MACE-MPA-0 (machine-learned potential) run on InAl2P3 [P3m1], +2% uniaxial strain along [1-100] finished: atomic volume = 22.7 Å³ per atom
PBE run on zinc-blende GaP [F-43m] finished: atomic volume = 21.3 Å³ per atom [expt.: volume = 20.24 Å³/atom (diffraction)]
r2SCAN run on Ir (iridium), at 10 GPa finished: atomic volume = 14.0 Å³ per atom [expt.: Ir (Fm-3m) at ambient pressure: volume = 14.15 Å³/atom (diffraction)]
PBE+D3(BJ) run on NbWS3Te [Pmm2] finished: atomic volume = 19.6 Å³ per atom
PBE+D3(BJ) run on In4Te2SeS [Pm] finished: atomic volume = 31.6 Å³ per atom
MACE-MPA-0 (machine-learned potential) run on Ti2CO [R-3m], -2% biaxial strain in the (11-20) plane finished: atomic volume = 9.8 Å³ per atom
PBE+D3(BJ) run on LiMg [P-6m2] finished: atomic volume = 20.3 Å³ per atom
PBEsol run on TaNb3N4 [Pmm2], -1.5% biaxial strain in the (001) plane finished: atomic volume = 10.2 Å³ per atom